Simulation summary

Co2 Fe1 Ga2 Ir2 Zn1 (P4/mmm, tetragonal) (2 + 2 superlattice) was studied in vdW-DF2 (remark: doubtful: it includes the strain energy of another functional's geometry), where its ΔHf equals 0.0 eV per atom. Eu4As2O (I4/mmm) was studied in DFT-PBEsol, where its ΔHf equals -1.7 eV per atom. Mo2 Ni1 Pt1 (Pmm2, orthorhombic) (3 + 3 superlattice) was studied in SevenNet-0 (machine-learned potential), where its ΔHf equals -0.2 eV per atom. Within DFT-r2SCAN, Ta1 V4 Zr1 (Pmma, orthorhombic) (2 + 2 superlattice) is found to have a ΔHf of 0.0 eV per atom. Within BLYP, MgHfZrIn (Pmma) (1 + 1 superlattice) (remark: doubtful: it includes the strain energy of another functional's geometry) is found to have a ΔHf of -0.1 eV per atom. Within WC, ordered Ba0.5Sr0.5AuSi (P-6m2, hexagonal) (1 + 1 superlattice) is found to have a ΔHf of -0.6 eV per atom. As1 S1 Sc2 (R-3m, rhombohedral) was studied in DFT-PBEsol, where its ΔHf equals -1.7 eV per atom. ordered CaRhSi0.5Ge0.5N (P2_1/m, monoclinic) (2 + 2 superlattice) was studied in DFT (LDA), where its ΔHf equals -1.0 eV per atom. In the lab, Mg3 Pt1 (P63cm) shows a formation enthalpy of -215.6 kJ/mol (powder, 298 K, solution calorimetry). Mg3 Pt1 (Pm-3m, cubic) was studied in DFT-HSE06, where its ΔHf equals -0.5 eV per atom. Within PBEsol+D3(BJ)-ATM, ordered SrCuAl0.5Ga0.5N (P4mm, tetragonal) (1 + 1 superlattice) is found to have a ΔHf of -0.5 eV per atom. Within DFT-HSE06, Ca2 Cu1 Ge3 Zn4 (P-4m2, tetragonal) is found to have a ΔHf of -0.3 eV per atom. Ag2 Ba1 Si1 Zn1 (Imm2, orthorhombic) was studied in r2SCAN+SOC, where its ΔHf equals -0.2 eV per atom.